DFT results

[PET-OMat-S (machine-learned potential)] Sr2La2NaLiS2Se4 (Amm2): volume = 27.1 Å³/atom
[BLYP] Cs2SrF4 (I4/mmm), biaxial ε∥ = -1%, (001) plane: volume = 25.5 Å³/atom
[WC] ordered Rb1.5K0.5S (P-4m2): volume = 36.7 Å³/atom
[rev-vdW-DF2] Cs2AgBiCl6 double perovskite (Fm-3m): volume = 31.8 Å³/atom; vs experiment: volume 31.43 Å³/atom (293 K, diffraction)
[r²SCAN+rVV10] ZrHf2S2Se4 (P-3m1): volume = 24.4 Å³/atom
[r²SCAN] Zr3CuPd2Al3 (P-62m): volume = 17.3 Å³/atom
[MS-PBEl] LaRu2SiAs (I4mm): volume = 18.0 Å³/atom
[HSE06] CaSb2S3O (Cm): volume = 25.4 Å³/atom
[r²SCAN] ZrVRu2 (P4/mmm): volume = 15.3 Å³/atom
[r²SCAN] Ti4CuZn (P4/mmm): volume = 15.6 Å³/atom
[HSE06] CdYSn2 (P4/mmm): volume = 24.7 Å³/atom
[HSE06] ZrAuCd2 (P4/mmm): volume = 20.4 Å³/atom